First-principles data

Calculations on Cu3CdAl8 in Cmmm with DFT (PBEsol) yield an a-axis length of 8.220 Å, a b lattice parameter of 11.92 Å and a c-axis lattice parameter of 4.089 Å. Calculations on a P-for-S substitution in HfSSe in P3m1, trigonal (1 in 9) with PBE+D3(BJ) yield an a-axis length of 3.649 Å, a c-axis lattice parameter of 5.861 Å, a doped-site bond distance d_avg, averaged over the 3 nearest neighbours of 2.542 Å and a per-atom volume change ΔV/V0 of -1.460 %. Calculations on a Ga-for-Zn substitution in PtY₂Zn in P4/mmm, tetragonal (10% Ga) with DFT (r2SCAN) yield an a-axis length of 3.535 Å, a c-axis lattice parameter of 6.993 Å, a doped-site bond distance d_avg, averaged over the 14 nearest neighbours of 3.285 Å and a per-atom volume change ΔV/V0 of -0.183 %. With DFT (PBEsol), we obtain for Co₉Ta₂Ti in P3m1, trigonal an a-axis length of 4.636 Å and a c-axis lattice parameter of 7.536 Å. With DFT (r2SCAN), we obtain for a B-for-C substitution (site 2 of 3) in CSn in P6₃mc, hexagonal (1 in 18) an a-axis length of 3.577 Å, a c-axis lattice parameter of 17.55 Å, a doped-site bond distance d_avg, averaged over the 4 nearest neighbours of 2.213 Å and a per-atom volume change ΔV/V0 of 0.812 %. Calculations on a Mg-for-Li substitution (next to 6 Li, 3 P and 3 Sb) in LaLi₃PSb in P3m1, trigonal (16.7% Mg) with DFT (PBE) yield an a-axis length of 4.433 Å, a c-axis lattice parameter of 7.220 Å, a doped-site bond distance d_avg, averaged over the 12 nearest neighbours of 2.924 Å and a per-atom volume change ΔV/V0 of 0.087 %. With DFT (PBE), we obtain for As₄In₅P in R3m, rhombohedral an a-axis length of 4.345 Å, a c-axis lattice parameter of 53.19 Å, a volumetric mass density of 5.184 g/cm^3, a mean nearest-neighbor separation of 2.648 Å and a minimum nearest-neighbour distance of 2.588 Å. With DFT (PBE), we obtain for SbSnV₆ in Pm-3, cubic an a-axis length of 4.948 Å. Calculations on As₂Ga₃P in P3m1, trigonal with DFT (PBEsol) yield an a-axis length of 3.949 Å and a c-axis lattice parameter of 19.35 Å. In experiments on BaCr2As2 (I4/mmm), a = 3.963, c = 13.6 Å (tetragonal ThCr2Si2 type, literature experimental lattice parameter). Calculations on BaCr2As2 in I4/mmm with DFT (PBEsol) (remark: not the ground state) yield an a-axis length of 4.031 Å, a c-axis lattice parameter of 12.85 Å, a volumetric mass density of 6.222 g/cm^3, a mean nearest-neighbor separation of 2.617 Å and a minimum nearest-neighbour distance of 2.418 Å. Calculations on CdO₆Zn₅ in P3m1, trigonal with DFT (LDA) yield an a-axis length of 3.223 Å and a c-axis lattice parameter of 15.92 Å. With DFT (PBEsol), we obtain for NiGe in R-3m an a-axis length of 2.809 Å, a c-axis lattice parameter of 11.21 Å, a volumetric mass density of 8.541 g/cm^3, a mean nearest-neighbor separation of 2.474 Å and a minimum nearest-neighbour distance of 2.474 Å. In the lab, BeCl2 (Ibam) shows a = 5.285, b = 9.807, c = 5.227 Å (diffraction, on the paper's own axes) and a density of 1.9 g/cm³ (orthorhombic, 298 K). With PBE+D3(BJ), we obtain for α-BeCl2 in Ibam an a-axis length of 5.202 Å, a b lattice parameter of 9.826 Å, a c-axis lattice parameter of 5.188 Å, a volumetric mass density of 2.002 g/cm^3, a mean nearest-neighbor separation of 2.026 Å and a mean Cl–neighbor distance (2 nearest neighbors) of 2.026 Å. With DFT (r2SCAN), we obtain for Cd₂HgTe₄Zn in P3m1, trigonal an a-axis length of 4.550 Å and a c-axis lattice parameter of 15.01 Å. Calculations on Fe7Co in Im-3m with DFT (PBEsol) yield an a-axis length of 5.587 Å. Calculations on Ba₂O₆SbSc in P4/mmm, tetragonal with DFT (PBE) yield an a-axis length of 4.156 Å and a c-axis lattice parameter of 8.330 Å. With DFT (r2SCAN), we obtain for GeSi₃Ti₄ in Fmmm, orthorhombic an a-axis length of 7.317 Å, a b lattice parameter of 7.610 Å and a c-axis lattice parameter of 8.509 Å. With DFT (PBEsol), we obtain for Ga substituting for Mn in wolframite-type MnMoO4 in P2/c (1 in 4) (remark: not the ground state) an a-axis length of 4.622 Å, a b lattice parameter of 5.615 Å, a c-axis lattice parameter of 4.941 Å, a doped-site bond distance d_avg, averaged over the 6 nearest neighbours of 2.009 Å and a per-atom volume change ΔV/V0 of -1.711 %. Calculations on Al₃Se₅TeTl₃ in Cm, monoclinic with PBE+D3(BJ) yield an a-axis length of 20.19 Å, a b lattice parameter of 3.965 Å and a c-axis lattice parameter of 9.488 Å. With DFT (PBE), we obtain for InAlSb2 in R3m an a-axis length of 4.545 Å and a c-axis lattice parameter of 22.29 Å. With DFT (r2SCAN), we obtain for Cd₃Hg₂SeTe₄ in I-4m2, tetragonal an a-axis length of 4.597 Å, a c-axis lattice parameter of 32.21 Å, a volumetric mass density of 6.479 g/cm^3, a mean nearest-neighbor separation of 2.793 Å and a mean Hg–neighbor distance (4 nearest neighbors) of 2.839 Å. Calculations on an In-for-Sn substitution in Pb₂Se₃Sn in P-3m1, trigonal (1 in 4) with DFT (PBE) yield an a-axis length of 4.349 Å, a c-axis lattice parameter of 10.69 Å, a doped-site bond distance d_avg, averaged over the 6 nearest neighbours of 3.004 Å and a per-atom volume change ΔV/V0 of -0.559 %. Calculations on a Si-for-Sb substitution in AgBa₂Sb in Fm-3m, cubic (1 in 8) with DFT (PBEsol) yield an a-axis length of 8.172 Å, a doped-site bond distance d_avg, averaged over the 8 nearest neighbours of 3.461 Å and a per-atom volume change ΔV/V0 of -1.339 %. With PBE+D3(BJ), we obtain for MoNbSe₄ in P-6m2, hexagonal an a-axis length of 3.361 Å and a c-axis lattice parameter of 12.27 Å.